First-principles data

| compound | space group | case | method | average volume per atom [A^3/atom] | experiment |
|---|---|---|---|---|---|
| tetragonal BaTiO3 | P4mm | at 2 GPa | PET-OMAD-S (machine-learned potential) | 12.5 | BaTiO3 (P4mm) at ambient pressure: volume = 12.86 Å³/atom (diffraction) |
| Co2ZnAs | Fm-3m | - | PBE | 12.2 | - |
| IrNiSi2 | Pm | - | PBE | 13.6 | - |
| In2Ga2AlN5 | C222 | - | GFN1-xTB (tight binding) | 14.4 | - |
| Sn2GeC | P-4m2 | ε_biax = -2% in the (001) plane | PBE | 22.1 | - |
| TaMoSe4 | P-6m2 | under uniaxial strain of +0.8% in the [11-20] direction | rev-vdW-DF2 | 21.4 | - |
| Ta3NbC4 | C2/m | - | PBE | 11.2 | - |
| ZrGeO4 | Cmmm | at 3 GPa | PET-OMat-S (machine-learned potential) | 11.3 | ZrGeO4 (I41/a) at ambient pressure: volume = 10.41 Å³/atom (diffraction) |
| GdNb2Fe10 | Immm | - | PBE+U | 13.8 | - |
| TiTaRu2 | P2/m | - | LDA | 14.9 | - |
| MnCo4Ni3 | P-4m2 | ε_biax = -3% in the (100) plane | MEAM (force field) | 10.9 | - |
| Sn | P63/mmc | - | GFN1-xTB (tight binding) | 34.5 | Sn (I41/amd): volume = 27.06 Å³/atom (298 K, diffraction) |
| PbGeP2 | I-42d | - | PET-OMAD-S (machine-learned potential) | 23.5 | - |
| PbMoO3 | Pm-3m | at 20 GPa | r2SCAN | 11.8 | - |
| LuYO3 | P3m1 | - | MS2 | 12.8 | - |
| LuGaPAs | Pmm2 | +1.6% biaxial strain in the (010) plane | PBE | 27.3 | - |